Calculations on a sheet of CoFeTe₂ with GGA-PBEsol (remark: doubtful) yield a density of states within about 0.2 eV of the Fermi level of 0.680 states/eV per atom.
Calculations on CuNi₄Co₃ (space group P4mm) (+1% uniaxial strain parallel to [100]) with PET-OMat-S (machine-learned potential) yield an energy relative to the unstrained cell of 0.769 meV/atom and a uniaxial stress, positive in tension of 2.226 GPa.
With GGA-PBE, we obtain for CuSn₂ (space group I4/mmm) a density of states within about 0.2 eV of the Fermi level of 0.417 states/eV per atom.
With GGA-PBE, we obtain for fcc nickel an elastic constant C12 of 157.5 GPa, an elastic constant C44 of 129.2 GPa, a largest spin moment on one atom of 0.657 μB, a Poisson's ratio (Hill average) of 0.295, a longitudinal speed of sound in a polycrystal of 5.972 km/s and a transverse speed of sound in a polycrystal of 3.221 km/s. Measurements on it find a C12 of 147.3 GPa (single crystal, 293 K, adiabatic), a C44 of 125 GPa (single crystal, 300 K), an ordered moment of 0.6 μB (fcc, for Ni, 0 K, neutron diffraction), a Poisson's ratio of 0.3 (fcc, 298 K), a longitudinal speed of sound of 5630 m/s (from measured elastic properties) and a transverse speed of sound of 3 km/s (polycrystal, 295 K).
Calculations on GaRbF₄ (space group I-4m2) with PET-MAD-S 1.6 (machine-learned potential) yield a volume of 17 Å³ per atom.
With GGA-PBE, we obtain for Zr₂O₃S (space group Pmm2) a longest distance from S to its first shell of neighbours of 2.771 Å.
With rigid-ion Morse (force field), we obtain for ZnCr2O4 (space group Fd-3m) (remark: not the ground state) a lowest optical phonon at the zone centre (negative if imaginary) of 161.2 cm⁻¹.
With GGA-PBE, we obtain for B4 zinc oxide (+1.5% (0001) biaxial strain) an energy relative to the unstrained cell of 3.523 meV/atom and a mean in-plane stress, positive in tension of 3.010 GPa.
Calculations on Rb₂KCs₃Cl₃Br₃ (space group Cmm2) (+3.6% (010) biaxial strain) with GGA-PBE yield a mean electron mass of 0.36 electron masses.
Calculations on gallium phosphide (GaP) (space group Pa-3) with GGA-PBEsol yield a shear modulus (Hill average) of 55.58 GPa, a Young's modulus (Hill average) of 135.3 GPa, an elastic constant C11 of 151.0 GPa, an elastic constant C12 of 44.32 GPa and an elastic constant C44 of 57.12 GPa. Experimentally, GaP (F-43m) has a shear modulus of 56.5 GPa and a Young's modulus of 142 GPa.
With PET-OMat-S (machine-learned potential), we obtain for Ni₄Pd₃Ge₄Si (space group I4mm) (+2% (001) biaxial strain) a volume of 14 Å³ per atom.
Calculations on TiSeTe (space group P-6m2) (in the MoSeTe lattice) with rev-vdW-DF2 yield a density of states within about 0.2 eV of the Fermi level of 0.711 states/eV per atom.